First-principles data

Within r2SCAN, the Sr-Pd compound SrPd in No. 221 is found to have a volume of 25.4 Å³/atom.

TlSe in Fm-3m was studied in PBEsol, where its formation energy equals -0.26 eV/atom. In experiments on TlSe (I4/mcm), the formation enthalpy is -61.3 kJ/mol (298 K).

Within r2SCAN, lithium magnesium aluminum silicide (Li$_5$MgAlSi) in No. 160 is found to have a magnetic moment of 0.00 μB/atom.

the Ga-Al-Sn compound Ga$_4$Al$_6$Sn in No. 71 was studied in LDA, where its volume equals 17.4 Å³/atom.

the Zr-Os compound ZrOs$_2$ in No. 139 was studied in r2SCAN, where its volume equals 16.5 Å³/atom. Experiment gives ZrOs2 (P63/mmc) a volume of 16.57 Å³/atom (diffraction).

Within r²SCAN+rVV10, sodium magnesium tin telluride (Na$_2$MgSnTe$_4$) in No. 82 is found to have a volume of 36.0 Å³/atom.

lutetium cobalt silicide (LuCoSi) in No. 62 was studied in r2SCAN, where its formation energy equals -0.71 eV/atom.

ScPd3H in Pm-3m was studied in isotropic Eliashberg theory in PBEsol, where its superconducting temperature by isotropic Eliashberg theory equals 0.0 K.

Within r2SCAN, Mo2Al3B10 in R-3m is found to have a formation energy of -0.18 eV/atom.

Dy4B7N7Cl12 in P3 was studied in HSE06 (remark: 4f levels left out), where its computed least direct gap equals 3.73 eV.

the Rh-In-Pb compound Rh$_3$InPb$_2$ in No. 191 was studied in r²SCAN+rVV10, from the Fermi surface, where its mean plasma frequency equals 4.59 eV.

NaAlPo2 in I4/mcm was studied in G0W0@r²SCAN (with r²SCAN's spin-orbit coupling added), where its computed least direct gap by G0W0 with spin-orbit coupling equals 1.42 eV and its computed excess of the least direct gap over the band gap by G0W0 with spin-orbit coupling equals 0.00 eV.

Within HSE06, monoclinic KClO$_3$ is found to have a computed least direct gap of 7.14 eV. When it is measured, the band gap is 8.0 eV (reflection and photoemission yield spectra).

Within PBE against the same structure, beta-AgLi in No. 221 (compare: structure) is found to have an energy in PBE above the lower structure in its try's report of 1 meV per atom.

potassium lithium iodide (KLi$_6$I$_7$) in No. 36 was studied in r²SCAN+rVV10, where its magnetic moment equals 0.00 μB/atom.

Mg$_3$Pt$_3$Ge$_2$Bi in No. 119 was studied in r2SCAN, where its formation energy equals -0.59 eV/atom.

strontium calcium phosphide (Sr$_2$Ca$_6$P) in No. 225 was studied in r2SCAN, where its density equals 1.97 g/cm³, its cohesive energy equals 2.47 eV/atom and its states at Fermi level equals 0.69 per eV per atom.

Within r2SCAN, the Ni-Rh-Ir compound NiRhIr$_8$ in No. 83 is found to have a reflectance at 58.4 nm by TDDFT of 28.6 %, a reflectance at 30.4 nm by TDDFT of 3.06 %, a depth of absorption at 58.4 nm by TDDFT of 3.7 nm and a depth of absorption at 30.4 nm by TDDFT of 13.9 nm.

Sc3Zr3ReTe2 in P-62m was studied in r2SCAN (remark: the magnetic order is undecided), where its magnetic moment equals 0.08 μB/atom.

barium rhodium iridium boride (Ba$_2$Rh$_3$Ir$_2$B$_4$) in No. 69 was studied in r2SCAN, where its density equals 10.07 g/cm³, its energy above competing phases equals 7 meV/atom, its cohesive energy equals 5.96 eV/atom and its states at Fermi level equals 0.41 per eV per atom.

Within r²SCAN+rVV10, barium cadmium phosphide (BaCd$_2$P$_2$) in No. 164 is found to have a density-of-states mass of the electrons of 0.36 mₑ, an electron mass in the lightest direction of 0.13 mₑ, an electron mass in the heaviest direction of 3.47 mₑ, an electrons' distance to the next band at their edge of 1.08 eV, a density-of-states mass of the holes of 0.81 mₑ and a hole mass in the lightest direction of 0.34 mₑ.

Within r²SCAN+D4, mercury platinum selenide (HgPt$_3$Se$_2$) in No. 166 is found to have a volume of 23.4 Å³/atom.

the Ac-Rh-In compound AcRhIn$_5$ in No. 123 was studied in PBEsol, where its resistivity at 300 K of a square wire 8 nm wide equals 28.7 μΩ cm.

Within r²SCAN+rVV10, HgCaOCl$_2$ in No. 12 is found to have a density of 4.91 g/cm³ and a cohesive energy of 3.55 eV/atom.

Within HSE06, BaPoO$_3$ in No. 167 is found to have a computed band gap of 0.25 eV.

Within r2SCAN, SrSeO$_3$ in No. 62 is found to have a formation energy of -2.00 eV/atom. As measured, SrSeO3 (phase not stated) has a formation enthalpy of -250.4 kcal/mol, or -2.172 eV/atom (298 K).

WTaSe$_2$S$_2$ in No. 187 was studied in linear response in PBEsol, where its electron-phonon coupling λ equals 0.94.

BiCl3 in Pnma was studied in HSE06, where its computed band gap equals 4.38 eV.

InKCl$_3$F in No. 188 was studied in r2SCAN, where its magnetic moment equals 0.00 μB/atom.

Within r²SCAN+rVV10, Cs3Pt2Ge2Br in Cmcm is found to have a computed band gap of 0.00 eV.

the Th-Sc-Pb-Bi compound ThSc$_3$PbBi$_3$ in No. 160 was studied in PBEsol, where its logarithmic mean energy of the phonons that couple equals 11.0 meV and its product of λ and the phonons' mean square energy equals 37 meV².

Within r²SCAN+rVV10, zirconium tin sulfide (ZrSnS$_3$) in No. 62 is found to have a formation energy of -1.30 eV/atom.